Simulation summary

PBE gives rock-salt BaO in Fm-3m an average volume per atom of 22 A^3/atom.
MACE-MPA-0 (machine-learned potential) predicts that intermetallic Co₂PdNi in P2₁/m, No. 11 has a heat of formation of 0.1 eV per atom.
PBE predicts that CoNiB₂ (cobalt nickel boride) in P4/mmm, No. 123 (remark: without LO-TO splitting) has a highest Γ-point phonon frequency of 438 cm^-1.
In the lab, BiI (C2/m) shows a = 14.386, b = 4.43, c = 10.493 Å (on the paper's own axes). r2SCAN+D3(BJ) gives beta-bismuth monoiodide in C2/m, No. 12 (+2.4% biaxial strain parallel to (100)) a unit-cell parameter a of 14.52 Å, a b lattice parameter of 4.482 Å, a c of 10.87 Å, a crystal density of 6.640 g/cc, a mean nearest-neighbour distance of 3.093 Å and a d_min(Bi–first shell) of 3.047 Å.
LDA predicts that HfZrN₂ (hafnium zirconium nitride) in P6̄m2, No. 187 (ε_biax = +1.6% in the (0001) plane, all other strains zero) (remark: doubtful) has a Fermi-surface average of vF of 4.726 10⁵ m/s.
In the lab, SiO2 (P41212) shows a highest zone-centre phonon of 1196 cm⁻¹ (powder, infrared spectroscopy). PBEsol+D3(BJ) predicts that α-cristobalite silica in P4₁2₁2, No. 92 (remark: without LO-TO splitting) has a highest Γ-point phonon frequency of 1106 cm^-1.
PBEsol+D3 predicts that InAlSb₂ (indium aluminum antimonide) in R3m, No. 160 (+2.25% shear deformation between [11̄00] and [0001]) has a lowest zone-center optical phonon frequency (negative if imaginary) of 37.42 cm^-1.
LDA predicts that RuIrGeSi in P4mm, No. 99 (-0.5% biaxial strain parallel to (001)) has an average DOS within approximately ±0.2 eV of the Fermi level of 0.445 states/eV per atom and a Fermi-surface average of vF of 5.308 10⁵ m/s.
SevenNet-0 (machine-learned potential) predicts that Ba₂HfPbO₆ (barium hafnium lead oxide) in P4/mmm, No. 123 has a heat of formation of -2.6 eV per atom.
LAK gives Ti2O3 in R-3c (on the lattice of Fe2O3) (remark: doubtful) an average DOS within approximately ±0.2 eV of the Fermi level of 0.264 states/eV per atom.
PBEsol predicts that intermetallic MnFe₂Ni₉ in P3̄m1, No. 164 (+0.75% [11̄00] uniaxial strain) has an average lateral strain of -0.203 %.
PBE gives a sheet of ReNbS₂Te₂ a computed VBM–CBM gap of 0.8 eV.
HSE06 predicts that GeBi₂S₂Te₂ in Cm, No. 8 (at a pressure of 4 GPa) has a computed direct gap Eg,dir of 0.469 eV.
PBEsol predicts that hexagonal lanthanum oxide in P3̄m1, No. 164 (-1.6% biaxial strain parallel to (0001)) has a (0001) out-of-plane strain of 2.061 %.
optB88-vdW predicts that NbSbCl in P3m1, No. 156 has a computed VBM–CBM gap of 0.0 eV.
PET-OMat-S (machine-learned potential) predicts that intermetallic Ta₂MoCo₉ in R3̄m, No. 166 has a heat of formation of -0.2 eV per atom.
When WMoS2Se2 (alloy, P63/mmc) is measured, the optical gap is 1.74 eV (nanostructure, UV-Vis absorbance). LDA predicts that WMoS₂Se₂ in Cm, No. 8 (+1% biaxial strain parallel to (100)) has a computed direct gap Eg,dir of 1.073 eV.
MS2 predicts that Sr2HfRuO6 in C2/m (+4.5% biaxial strain in the (001) plane) has an average DOS within approximately ±0.2 eV of the Fermi level of 0.124 states/eV per atom, a spin polarization near the Fermi level of -91.18 % and a highest spin magnetic moment among all atomic sites of 1.478 Bohr magnetons.
In the lab, Mg0.5Zn0.5O (alloy) shows a band gap of 4.5 eV (film, metastable solid solution). LDA predicts that MgZnO₂ (magnesium zinc oxide) in Pmn2₁, No. 31 has a computed VBM–CBM gap of 1.6 eV.
PBE+U predicts that Li2VOF3 in P41 has a unit-cell parameter a of 5.981 Å and a c of 8.552 Å.
Experiment gives unstrained GeTe (distorted rock salt, R3m) a band gap of 0.6 eV. WC gives α-germanium telluride (+1.6% biaxial strain parallel to (0001)) a computed VBM–CBM gap of 0.5 eV.
PBEsol gives Cu₃NbTe₂S₂ in Cmm2, No. 35 (in the Cu₃NbSe₂S₂ lattice) a mh* (harmonic average over directions) of 0.368 m_0.
PBEsol gives Sn₂HfTiO₆ (tin hafnium titanium oxide) in Amm2, No. 38 a lowest zone-center optical phonon frequency (negative if imaginary) of -99.59 cm^-1, an average electronic part of the relative permittivity of 6.727 and a static refractive index n(0) averaged over directions of 2.594.
PET-OMat-S (machine-learned potential) gives HfVW2Si4 in Pmm2 a bulk elastic modulus of 176 GPa.
PBE predicts that Hf₂Zr₃CN₄ in I4mm, No. 107 (+1% [110] uniaxial strain) has an average DOS within approximately ±0.2 eV of the Fermi level of 0.310 states/eV per atom, an E_strain of 1.759 meV/atom and a uniaxial stress (tension positive) of 4.595 GPa.
LDA gives WMo₂CrN₄ (tungsten molybdenum chromium nitride) in P3̄m1, No. 164 an average DOS within approximately ±0.2 eV of the Fermi level of 0.498 states/eV per atom.
LDA predicts that In₃PAsSb in Imm2, No. 44 has a bulk elastic modulus of 58 GPa.
PBE+D3(BJ) predicts that WMoSe₄ (tungsten molybdenum selenide) in P6̄m2, No. 187 (ε_biax = +3.6% in the (0001) plane, all other strains zero) has a lowest zone-center optical phonon frequency (negative if imaginary) of 24.00 cm^-1.
PBE gives intermetallic TaRuIrCo in Pmmm, No. 47 (+2.4% [010] uniaxial strain) an average DOS within approximately ±0.2 eV of the Fermi level of 0.882 states/eV per atom, a Fermi-surface average of vF of 3.756 10⁵ m/s, an E_strain of 7.030 meV/atom and a uniaxial stress (tension positive) of 6.584 GPa.
PBE predicts that Al5P3As2 in R3m (+2% uniaxial strain along [0001], other dimensions held) has a lowest zone-center optical phonon frequency (negative if imaginary) of 61.27 cm^-1.
PBEsol gives Al₃P₂As in P3m1, No. 156 (+1.5% [11̄00] uniaxial strain) a computed direct gap Eg,dir of 1.617 eV.
mBJ gives Mg₂CdZnO₄ (magnesium cadmium zinc oxide) in P3m1, No. 156 (ordered P3m1 structure with 20% unlike-atom pairs) a computed VBM–CBM gap of 2.1 eV.